DFT-HSE06 gives O6PbSb2Sn [R3] a m_e* of 0.42 m_0.
WC predicts that InS2Ta [P-6m2] (+2.4% uniaxial strain along [0001]) has an electronic density of states near the Fermi level (within about 0.2 eV) of 0.356 states/eV per atom, a mean Fermi velocity ⟨v_F⟩ of 5.182 10⁵ m/s and a uniaxial stress σ (positive in tension) of 2.734 GPa.
DFT-r2SCAN gives AgAs2Ga3S2 [P-4m2] a calculated min. direct gap of 0.679 eV.
DFT-r2SCAN gives ordered CdGe0.5Si0.5N2 [I-4] (on the lattice of Zn2GeSiN4) a calculated energy gap of 2.37 eV.
PET-OMAD-S (machine-learned potential) gives TiTaInC [P-6m2] a bulk modulus B of 146 GPa.
Measurements on NiTe (P63/mmc) find a volume of 18.15 Å³/atom (diffraction). DFT (LDA) gives NiTe [R-3m] a mean atomic volume of 19.9 A^3/atom.
LDA (VWN) gives CoMo [P4/mmm] (on the lattice of MoIr) a magnetic moment per atom of 0.00 μ_B/atom.
HISS gives OZn (-0.5% uniaxial strain along [1-100]) a lowest zone-centre optic mode frequency (negative when imaginary) of 102.9 cm-1.
DFT-r2SCAN gives InAl2GaAsBi3 [Pm] (on the lattice of InAl2GaAsSb3) (remark: without LO-TO splitting) a highest phonon wavenumber at q = 0 (without LO–TO splitting) of 340 cm-1.
B1WC predicts that ZrMo2O8 [C2/c] (-2.4% uniaxial strain along [010], other dimensions held) has a calculated min. direct gap of 4.389 eV.
PET-MAD-S 1.6 (machine-learned potential) gives ordered In0.5Al0.5P0.75As0.25 [P-4m2] a lowest zone-centre optic mode frequency (negative when imaginary) of 51.84 cm-1.
SevenNet-l3i5 (machine-learned potential) predicts that ordered Sn0.4375Ge0.375Si0.1875 [Pm] has a formation energy from the elements of 0.06 eV atom⁻¹.
DFT-PBEsol predicts that CIn2NSc4 [P-3m1] has a bulk resistivity at room temperature of 24.2 μΩ-cm.
MACE-MPA-0 (machine-learned potential) predicts that CoNi3 [R-3m] has a C44 of 89.89 GPa, a Poisson's ratio (Voigt–Reuss–Hill average) of 0.295, a longitudinal wave velocity of the polycrystalline aggregate of 6.260 km s⁻¹, a polycrystalline transverse sound velocity of 3.375 km s⁻¹ and a θ_D from elastic constants of 505.2 K.
DFT-PBEsol predicts that ClF5Ge2 [I4mm] has a mean atomic volume of 18.2 A^3/atom.
DFT-r2SCAN gives Mg3Ni2Pd4Sb3 [Imm2] a calculated energy gap of 0.00 eV.
DFT-PBEsol gives BeHg3Mg2Se3Te3 [Cm] a formation energy from the elements of -0.48 eV atom⁻¹.
PET-OMAD-S (machine-learned potential) predicts that CuMo4RuW2 [Pmmm] has a bulk modulus B of 256 GPa.
PBEsol on HSE06 bands + spin-orbit coupling predicts that BSe [R-3m] has an electron mobility (directional average, 300 K) of 468.8 cm²/Vs, an in-plane (basal) electron mobility at 300 K of 511.0 cm²/Vs, an electron mobility μ_e in the c direction at 300 K of 384.5 cm²/Vs, an isotropically averaged hole mobility (T = 300 K) of 314.7 cm²/Vs and a mobility of holes parallel to the basal plane at T = 300 K of 188.9 cm²/Vs.
When BN (F-43m) is measured, the volume is 5.91 Å³/atom (diffraction). GFN1-xTB (tight binding) gives BN [Fmm2] a mean atomic volume of 9.3 A^3/atom.
HISS gives N3Ti2Zr2 [C2/m] a calculated energy gap of 0.00 eV.
DFT-HSE06 predicts that BeCdHg2S4 [Cm] has a calculated min. direct gap of 1.560 eV.
DFT-PBEsol predicts that Mg2N2Ni [C2/m] (remark: without LO-TO splitting) has a highest phonon wavenumber at q = 0 (without LO–TO splitting) of 714 cm-1.
DFT-PBEsol gives Cu2HgSe2SnTe2 [Fmm2] (-0.5% uniaxial strain along [010]) a mean atomic volume of 26.7 A^3/atom.